Computed values

With r²SCAN, we obtain for KO$_{6}$ScTi$_{2}$ in Amm2 (remark: doubtful: it includes the strain energy of another functional's geometry) an energy of formation of -3.18 eV per atom.
With PBEsol, we obtain for PdPt$_{2}$ in Immm (fixed PdNi$_{2}$ cell) a mean distance to the nearest neighbour of 2.542 Å and a mean distance from the Pt site to its 12 nearest neighbours of 2.564 Å.
With PBE, we obtain for HfO$_{8}$Zr$_{3}$ in P$\bar{4}$2m a lattice constant a of 5.111 Å, a lattice constant c of 5.267 Å, a density of 7.000 g/cm³ and a mean distance to the nearest neighbour of 2.071 Å.
With MACE-MPA-0 (machine-learned potential), we obtain for C$_{2}$NbV in P$\bar{6}$m2 an energy of formation of -0.19 eV per atom.
With PBE, we obtain for Fe2PI in R3m (on the lattice of Mn2PI) (remark: doubtful) a net moment of 0.96 μB per atom.
Calculations on Na5CoSO2 in P4/mmm with PBE+U yield a net moment of 0.22 μB per atom.
Calculations on CuPdSn$_{2}$ in P$\bar{3}$m1 with PBE yield a volume of 20.3 Å³ per atom.
With PBEsol, we obtain for Ge$_{3}$N$_{8}$Si$_{3}$ in Pm (+1.5% equibiaxial strain in (010)) a computed smallest direct gap of 2.861 eV.
Calculations on HfN$_{2}$Ta in P4/nmm with r²SCAN yield a density of states within about 0.2 eV of the Fermi level of 0.311 states/eV per atom.
Calculations on 4H-SiC in P63mc (+3% biaxial strain in the (0001) plane) with AM05 yield a volume of 10.9 Å³ per atom. As measured, unstrained SiC (R3m) has a volume of 10.34 Å³/atom (diffraction).
Calculations on N$_{2}$VZr in R$\bar{3}$m with r²SCAN yield a density of states within about 0.2 eV of the Fermi level of 0.467 states/eV per atom and a mean Fermi velocity of 4.530 10⁵ m/s.
With LAK, we obtain for LaLuO$_{6}$Y$_{2}$ in Pm (uniaxial strain ε = -2% along [010]) (remark: doubtful) a hole mass (harmonic mean over directions) of 1.254 m_e.
With r²SCAN, we obtain for AlCoNaF₆ in P321, #150 a net moment of 0.33 μB per atom.
With r²SCAN, we obtain for Ag$_{2}$CoF$_{7}$Ni in C2/m a largest spin moment on one atom of 3.070 μB.
With rev-vdW-DF2, we obtain for Se$_{4}$SnW in P$\bar{6}$m2 (-2.4% equibiaxial strain in (0001)) a density of states within about 0.2 eV of the Fermi level of 0.434 states/eV per atom and a mean in-plane stress, positive in tension of -1.394 GPa.
Calculations on rock-salt NaCl in Fm$\bar{3}$m with LDA (remark: without LO-TO splitting) yield a top optical phonon of 195 cm⁻¹. Experimentally, NaCl (Fm-3m) has a highest zone-centre phonon of 164 cm⁻¹ (film, far-infrared transmission).
With LDA, we obtain for rutile TiO2 in P42/mnm (+1% uniaxial strain along [001]) a volume of 10.1 Å³ per atom. When unstrained TiO2 (P42/mnm) is measured, the volume is 10.40 Å³/atom (diffraction).
With optB86b-vdW, we obtain for Heusler InMnNi$_{2}$ (-1.6% equibiaxial strain in (001)) a density of states within about 0.2 eV of the Fermi level of 0.706 states/eV per atom, a mean Fermi velocity of 4.387 10⁵ m/s, a spin polarisation near the Fermi level of -35.34 % and a largest spin moment on one atom of 3.506 μB. Experiment gives unstrained InMnNi2 (Fm-3m) an ordered moment of 3.7 μB (for Mn, 15 K, XMCD).
With PBE+D3(BJ), we obtain for a 2D form of BiGaS$_{3}$ an electron affinity of 4.24 eV.
With PBE, we obtain for Al$_{9}$Co$_{2}$Eu in P6/mmm (uniaxial strain ε = +4.5% along [1$\bar{1}$00]) a lattice constant a of 8.120 Å, a lattice constant c of 3.845 Å, a density of 3.993 g/cm³, a mean distance to the nearest neighbour of 2.523 Å, a shortest distance from Eu to its first shell of neighbours of 3.476 Å and a longest distance from Eu to its first shell of neighbours of 4.060 Å. In the lab, unstrained Al9Co2Eu (P6/mmm) shows a = 7.865, c = 3.898 Å (293 K, diffraction).
Calculations on ScCu2InO4 in P-3m1 with PBEsol yield a lattice constant a of 3.256 Å, a lattice constant c of 11.44 Å, a density of 5.546 g/cm³ and a mean distance to the nearest neighbour of 1.900 Å.
With LDA, we obtain for CuGaO$_{2}$ (copper(I) gallium oxide) in R3m (-1.2% equibiaxial strain in (10$\bar{1}$0)) a density of states within about 0.2 eV of the Fermi level of 0.272 states/eV per atom, a mean Fermi velocity of 1.756 10⁵ m/s, an energy relative to the unstrained cell of -0.657 meV/atom and a mean in-plane stress, positive in tension of 0.202 GPa.
With LDA, we obtain for Al$_{8}$RbY in C2/m (+1.5% equibiaxial strain in (010)) a lattice constant a of 12.16 Å, a lattice constant b of 4.294 Å, a lattice constant c of 8.678 Å, a density of 3.071 g/cm³, a mean distance to the nearest neighbour of 2.732 Å and a shortest distance from Rb to its first shell of neighbours of 3.389 Å.
Calculations on GeO$_{8}$Sn$_{3}$ in Cmmm with WC yield a mean electron mass of 0.16 electron masses.